Calculated properties

| formula | symmetry | system | theory | remark | result | lab value |
|---|---|---|---|---|---|---|
| LaAu₂Cu₂ | I4/mmm | - | MACE-MPA-0 (machine-learned potential) | - | volume 20.3 A^3/atom | - |
| MnAg₃ | P4/mmm | - | PET-OMat-S (machine-learned potential) | - | bulk modulus K 87 GPa | - |
| CaIrO3-type Al₂O₃ | Cmcm | external pressure of 1.5 GPa | DFT-HSE06 | - | volume 8.1 A^3/atom | Al2O3 (R-3c) at ambient pressure: volume = 8.48 Å³/atom (diffraction) |
| Fe3AlGe2 | P6/mmm | spins alternating (0001) planes | PBEsol+SOC | - | mean density of states in a window of roughly ±0.4 eV centred on EF 0.613 states/eV per atom; highest spin magnetic moment among all atomic sites 1.547 μ_B; maximum absolute local orbital moment 0.048 μ_B; energy difference E − E(FM start) -9.65 meV per Fe atom | - |
| Na₂SeS | P6₃mc | -0.8% equibiaxial strain in (101̄0) | LMBJ | doubtful | hole effective mass (harmonic mean over directions) 1.343 mₑ | - |
| K₂Al₃ | I4/mmm | - | GW (G0W0@PBE) | - | computed VBM–CBM gap 0.61 eV | - |
| MgAl₂SnO₆ | R3 | - | r²SCANh | - | computed VBM–CBM gap 5.09 eV | - |
| Hf₉Cd₃CN₂ | P3̄m1 | - | DFT-r2SCAN | - | mean density of states in a window of roughly ±0.4 eV centred on EF 0.477 states/eV per atom | - |
| CO2 | Pbcn | at 4 GPa | HSE06+D3 | without LO-TO splitting | maximum zone-center phonon frequency (no LO-TO splitting) 2482 cm-1 | CO2 (alpha-CO2 (cubic), Pa-3): highest zone-centre phonon = 2344 cm⁻¹ (film, 65 K, infrared transmission spectroscopy) |
| PtSnSe₃ | P1 | chemically ordered, P1 | DFT-HSE06 | - | computed VBM–CBM gap 0.32 eV | - |
| ZrTaSi | P6̄2m | - | DFT-PBEsol | - | lowest optical-branch frequency at the BZ center (negative for an imaginary mode) -59.66 cm-1 | - |
| Zr₄IrPdP₂ | Pm | - | PET-OMat-S (machine-learned potential) | - | volume 18.3 A^3/atom | - |
| NdTe₃ | Cmcm | - | r²SCAN+D3(BJ) | - | volume 31.0 A^3/atom | NdTe3 (Ama2): volume = 30.64 Å³/atom (diffraction) |
| MgAgAlSe₃ | Cc | - | SevenNet-l3i5+D3(BJ) (machine-learned potential) | - | volume 24.9 A^3/atom | - |
| Al₄As₃Sb | R3m | uniaxial [0001] strain of +1% | LAK | - | hole effective mass (harmonic mean over directions) 0.280 mₑ; E_strained − E_unstrained 1.023 meV atom⁻¹; uniaxial stress (tension positive) 1.300 GPa | - |
| TiO | P6̄2m | - | LAK | - | volume 10.6 A^3/atom | TiO (Fm-3m): volume = 9.11 Å³/atom (diffraction) |
| Zr₂Pt₂Se₅Te₃ | Pm | uniaxial [100] strain of +0.8% | r²SCAN+rVV10 | - | mean density of states in a window of roughly ±0.4 eV centred on EF 0.225 states/eV per atom; E_strained − E_unstrained 0.391 meV atom⁻¹; uniaxial stress (tension positive) 0.639 GPa | - |
| MgSnHfO₄ | Imma | - | WC | doubtful: it includes the strain energy of another functional's geometry | heat of formation -2.59 eV atom⁻¹ | - |
| Pb₂Hg₂ZnTe₅ | I4̄m2 | - | DFT-r2SCAN | - | heat of formation -0.25 eV atom⁻¹ | - |
| Ti₂SnSe₆ | C2/m | - | r²SCAN+rVV10 | - | volume 24.4 A^3/atom | - |
| Ga₃AlPAs₃ | P3m1 | -1% equibiaxial strain in (101̄0) | B3PW91 | - | computed direct band gap 1.982 eV | - |
| EuLi₄P₃ | P4/mmm | - | SevenNet-0 (machine-learned potential) | without LO-TO splitting | maximum zone-center phonon frequency (no LO-TO splitting) 422 cm-1 | - |
| TaOBr₃ | Aem2 | - | HSE06+D3 | doubtful: the result may have an error that comes from the set-up or the analysis | CBM effective mass 1.65 mₑ | - |
| Rb₂GeClBr₅ | I4mm | - | DFT-r2SCAN | - | CBM effective mass 0.39 mₑ | - |